Within HSE06+D3, monoclinic ordered AuAlSe1.5S0.5 (space group No. 6) is found to have a calculated direct band gap of 2.804 eV.
Within PBEsol+DMFT, tetragonal WMoVCrC2 (space group No. 99) (at the lattice parameters of NbMoVCrC2) is found to have a maximum long-time d-shell magnetic moment in the paramagnetic phase of 0.169 Bohr magnetons, a max. d-shell μ_inst of 1.923 Bohr magnetons and a m*/m_band of 1.162.
Within HSE06 hybrid DFT, trigonal Ga3Al2BAs6 (space group No. 156) (+0.8% biaxial strain parallel to (0001)) is found to have a (0001) out-of-plane strain of -0.342 %.
monoclinic IrSnTe (space group No. 14) (-4.5% biaxial strain parallel to (001)) was studied in r2SCAN meta-GGA, where its direction-averaged in-plane stress σip (positive for tension) equals -13.78 GPa.
Ta3W5 (space group Im-3m) was studied in optB86b-vdW, where its V/N equals 17 Å³ per atom.
Within HSE06 hybrid DFT, tetragonal NaTlS (space group No. 129) is found to have an effective mass of electrons of 0.27 m₀.
Within r2SCAN meta-GGA, triclinic YZr4O9 (space group No. 1) (at p = 7.5 GPa) is found to have a V/N of 12 Å³ per atom.
Within DFT (PBEsol), trigonal HgZn5S6 (space group No. 156) is found to have a ΔEf of -0.7 eV atom⁻¹.
Within MACE-MPA-0 (machine-learned potential), tetragonal Sc2GeSi2 (space group No. 127) is found to have a single-crystal elastic constant C11 of 31.61 GPa, a single-crystal elastic constant C12 of 193.4 GPa, a single-crystal elastic constant C13 of 54.50 GPa, a single-crystal elastic constant C33 of 180.2 GPa and a single-crystal elastic constant C44 of 52.58 GPa.
Within HSE06 hybrid DFT, orthorhombic Ti3MoSi2 (space group No. 42) (-1% axial strain in the [010] direction) is found to have a calculated E_gap of 0.0 eV.
hexagonal V2Ru3Ir3 (space group No. 187) was studied in LDA (VWN), where its density of electronic states g(E) within roughly 0.2 eV on either side of the Fermi level equals 1.170 states/eV per atom.
Within DFT (PBEsol), marcasite-type IrN2 is found to have a density ρ of 13.54 g/cm³, a nearest-neighbor distance averaged over all atoms of 1.606 Å, a lattice constant a of 4.051 Å, a cell parameter along the b axis of 4.870 Å, a c of 2.739 Å and an average Ir-site bond length (6 nearest neighbors) of 2.072 Å.
1T-HfSe2 (space group P-3m1) was studied in HSE06+D3(BJ), where its calculated direct band gap equals 2.242 eV. In experiments on it, the smallest direct gap is 2.02 eV (1T, reflectivity).
Within DD-r²SCANH, orthorhombic CN2OS2 (space group No. 19) (at p = 4 GPa) is found to have a calculated direct band gap of 4.281 eV.
Within HSE06 hybrid DFT, monoclinic NaIrSeS (space group No. 8) is found to have a V/N of 19 Å³ per atom.
Within DFT (PBEsol), orthorhombic Au2As (space group No. 71) is found to have an electron-phonon mass enhancement parameter λ of 0.955 and an electronic mean free path ℓ at 300 K of 3.949 nm.
monoclinic Y2AgAuS4 (space group No. 6) was studied in vdW-DF-cx, where its directional harmonic mean hole mass ⟨1/mh*⟩⁻¹ equals 0.464 m₀.
Within HSE06 hybrid DFT, orthorhombic KLi2Sb (space group No. 38) is found to have a calculated E_gap of 1.2 eV.
Ge2S3Se (space group Cm) was studied in PET-OMAD-S+D3(BJ) (machine-learned potential) (remark: doubtful: it relaxed to a cell whose proportions differ from the given one's by over 8%), where its ΔEf equals -0.3 eV atom⁻¹.
TaAu3 (space group P4/mmm) was studied in r2SCAN meta-GGA, where its density of electronic states g(E) within roughly 0.2 eV on either side of the Fermi level equals 0.519 states/eV per atom and its ⟨vF⟩ equals 6.716 10⁵ m/s.
orthorhombic Ba3SiO (space group No. 74) (at p = 1.5 GPa) was studied in r2SCAN meta-GGA, where its calculated direct band gap equals 0.184 eV.
Within r2SCAN meta-GGA, Ga2AlAs3 (space group I-4m2) (+1% biaxial strain in the (001) plane) is found to have a (001) out-of-plane strain of -0.904 %.
monoclinic Cu3AuAg8 (space group No. 12) was studied in MACE-MPA-0 (machine-learned potential), where its GH equals 26.01 GPa, its isotropic Young's modulus in the Voigt–Reuss–Hill (VRH) scheme equals 71.42 GPa, its highest zone-center phonon frequency of the computed cell equals 169.0 1/cm, its Poisson's ratio from the Hill-averaged bulk and shear moduli equals 0.373, its speed of sound (longitudinal, polycrystalline) equals 3.514 km s⁻¹ and its polycrystalline transverse sound velocity equals 1.581 km s⁻¹.
Within r2SCAN meta-GGA, trigonal ScAuS2 (space group No. 156) is found to have an effective mass of electrons of 0.84 m₀.